{"formula": "stannite Cu₂FeS₄Sn", "xc": "hybrid DFT (HSE06)", "remark": "not the ground state", "calculated widest gap near the Fermi level [eV]": 1.212, "calculated gap between filled and empty levels [eV]": 1.212, "largest spin moment on one atom [μB]": 3.477, "observed": "optical gap = 1.33 eV (powder, solvothermal spheres 0.4-0.6 um, approximate value)"}
{"formula": "ordered chalcopyrite P₂SnZn", "case": "hafnium on the tin site, 1 in 8", "xc": "hybrid DFT (HSE06)", "calculated widest gap near the Fermi level [eV]": 1.787, "calculated gap between filled and empty levels [eV]": 1.787, "observed": "undoped P2SnZn (I-42d): band gap = 1.66 eV (298 K, direct)"}
{"formula": "Al₃GaIn₂Sb₆", "sg": "#1", "case": "neutral gallium-on-indium antisite defect (site 2 of 2), 36-atom cell", "xc": "GW (G0W0@HSE06)", "calculated widest gap near the Fermi level [eV]": 1.295, "calculated gap between filled and empty levels [eV]": 1.295}
{"formula": "β-FeO₄S", "case": "aluminum on the iron site, 1 in 8", "xc": "DFT (PBEsol)", "calculated widest gap near the Fermi level [eV]": 0.391, "calculated gap between filled and empty levels [eV]": 0.000}
{"formula": "S₂Sn", "sg": "#166", "case": "rhodium on the tin site (site 2 of 2), 1 in 12", "xc": "HSE06+D3(BJ)", "calculated widest gap near the Fermi level [eV]": 1.298, "calculated gap between filled and empty levels [eV]": 0.257, "net spin moment of the cell [μB]": 1, "largest spin moment on one atom [μB]": 0.133, "observed": "undoped S2Sn (P-3m1): band gap = 2.34 eV (indirect absorption edge at 5-300 K)"}
{"formula": "F₆Mn₂Sn", "sg": "#162", "case": "neutral vacancy on the manganese sublattice, 27-atom cell", "xc": "hybrid DFT (HSE06)", "calculated widest gap near the Fermi level [eV]": 3.381, "calculated gap between filled and empty levels [eV]": 3.381, "net spin moment of the cell [μB]": 25, "largest spin moment on one atom [μB]": 4.401}
{"formula": "In5Al2As7", "sg": "P1", "xc": "r2SCAN0", "calculated widest gap near the Fermi level [eV]": 2.016, "calculated gap between filled and empty levels [eV]": 2.016}
{"formula": "AgAlS₂", "sg": "#166", "xc": "revM06", "calculated widest gap near the Fermi level [eV]": 4.161, "calculated gap between filled and empty levels [eV]": 4.161, "observed": "AgAlS2 (I-42d): band gap = 3.19 eV (single crystal, 300 K, thermoreflectance)"}
{"formula": "Li₇NbO₆", "sg": "#146", "xc": "DFT (r2SCAN)", "calculated widest gap near the Fermi level [eV]": 4.261, "calculated gap between filled and empty levels [eV]": 4.261}
{"formula": "AlCoCuTa", "sg": "#216", "case": "rhodium on the cobalt site, 1 in 8", "xc": "PBEsol0", "calculated widest gap near the Fermi level [eV]": 0.953, "calculated gap between filled and empty levels [eV]": 0.953}
{"formula": "Cd3ZnS2Se2", "sg": "Cmm2", "xc": "CAM-B3LYP", "calculated widest gap near the Fermi level [eV]": 4.380, "calculated gap between filled and empty levels [eV]": 4.380}
{"formula": "chalcopyrite AgAlSe₂", "case": "rhenium on the aluminum site, 1 in 8", "xc": "AM05", "calculated widest gap near the Fermi level [eV]": 0.961, "calculated gap between filled and empty levels [eV]": 0.000, "observed": "undoped AgAlSe2 (I-42d): band gap = 2.55 eV"}
{"formula": "CoSi₃₁", "sg": "#1", "case": "far pair", "xc": "hybrid DFT (HSE06)", "remark": "doubtful", "calculated widest gap near the Fermi level [eV]": 0.365, "calculated gap between filled and empty levels [eV]": 0.365}
{"formula": "K2YSbS4", "sg": "P2/m", "xc": "DD-r2SCANH", "calculated widest gap near the Fermi level [eV]": 2.607, "calculated gap between filled and empty levels [eV]": 2.607}
{"formula": "LiNbO₆Sc₂", "sg": "#146", "xc": "hybrid DFT (HSE06)", "calculated widest gap near the Fermi level [eV]": 5.532, "calculated gap between filled and empty levels [eV]": 5.532}
{"formula": "Ge₁₄SiSn", "sg": "#160", "xc": "PBE0", "calculated widest gap near the Fermi level [eV]": 0.776, "calculated gap between filled and empty levels [eV]": 0.776}